When the magnesium zinc sulfide MgZnS₂ [R3m] is calculated with AM05, the volume is 21.0 Å3/atom. When intermetallic SrMgZnGa₂ [I-4m2] (-0.75% biaxial strain in the (110) plane) is calculated with r²SCAN, the cell length a is 4.394 Å, the cell length c is 11.23 Å, the ρ is 4.854 g/cm3, the mean nearest-neighbour (NN) spacing is 2.750 Å, the shortest Mg–neighbor distance in the first coordination shell is 2.687 Å and the distance from Mg to its farthest first-shell neighbor is 2.687 Å. We ran r²SCAN+rVV10 on litharge (OPb) (+1.5% uniaxial strain along [001]) and found that its cell length a is 3.984 Å, its ρ is 9.222 g/cm3, its mean nearest-neighbour (NN) spacing is 2.321 Å, its shortest O–neighbor distance in the first coordination shell is 2.321 Å, its distance from O to its farthest first-shell neighbor is 2.321 Å and its mean lateral strain ε_lat is -0.177 %. In the lab, unstrained OPb (P4/nmm) shows a = 3.974, c = 5.022 Å (295 K, diffraction). In the lab, unstrained OPb (red, P4/nmm) shows a density of 9.36 g/cm³ (298 K). When As₅In₇Sb₂ [I-4m2] is calculated with vdW-DF3-opt1, the theoretical energy gap is 0.00 eV. When Ge₂Si₃ [Cm] is calculated with r²SCAN+rVV10, the volume is 21.0 Å3/atom. We ran r²SCAN+D3(BJ)-ATM on the barium hafnium zirconium oxide Ba₃HfZr₂O₉ [P-3m1] and found that its mean clamped-ion dielectric constant is 4.437, its static refractive index n(0) averaged over directions is 2.106 and its birefringence Δn (ne − no) is 0.000. We ran GGA-PBEsol on half-Heusler GePtTi [F-43m] (-0.8% biaxial strain in the (001) plane) and found that its lowest Γ-point phonon frequency excluding acoustic modes (imaginary reported as negative) is 199.7 1/cm. When Cu2InGaO4 [P2/m] is calculated with GGA-PBEsol (remark: doubtful), the directional harmonic mean hole mass ⟨1/mh*⟩⁻¹ is 1.123 m_e. We ran HSE06 on MnGa2Se4 [I-4] (-2.4% biaxial strain in the (001) plane) and found that its maximum spin magnetic moment on a single atom is 4.531 μ_B, its E_strain is 4.224 meV/atom and its average in-plane stress (tensile positive) is -1.140 GPa. Experimentally, unstrained MnGa2Se4 (I-4) has an ordered moment of 4.8 μB (for Mn, neutron powder diffraction at 4.2 and 3 K). When face-centered cubic Pd (+0.8% uniaxial strain along [111]) is calculated with GGA-PBEsol, the intrinsic resistivity at 300 K is 8.0 μΩ-cm. Measurements on unstrained Pd (fcc, Fm-3m) find a resistivity of 10.8 μΩ cm (273 K). We ran LMBJ on InGaAlAs3 [Imm2] and found that its directional harmonic mean hole mass ⟨1/mh*⟩⁻¹ is 0.209 m_e. We ran PET-MAD-S 1.6+D3(BJ) (machine-learned potential) on PtS2 [P63mc] and found that its directionally averaged lattice thermal conductivity κL at 300 K is 130.1 W/mK, its κph(300 K) perpendicular to the c axis is 192.3 W/mK, its κL along the c axis at 300 K is 5.655 W/mK and its average κL at 300 K (isotopically pure) is 139.2 W/mK. Experimentally, PtS2 (P-3m1) has a thermal conductivity of 85.6 W/(m K) (film, 4 nm, in the basal plane, 295 K, optothermal Raman).